DFT results

Task: estimate the PET-OMat-S (machine-learned potential) result for Ti3ZrO8 [C222] (under uniaxial strain of -0.8% in the [001] direction).
Answer: volume 12.4 Å³ per atom

Q: What does GGA-PBE give for Fe7Ge4 [P-6m2]?
A: The volume is 12.9 Å³ per atom.

Task: estimate the GGA-PBEsol result for AlInGa2As4 [P-4m2].
Answer: volume 24.2 Å³ per atom

Experimentally, GaN (P63mc) has a volume of 11.52 Å³/atom (diffraction).
Q: What does revPBE give for zinc-blende GaN [F-43m]?
A: The volume is 12.3 Å³ per atom.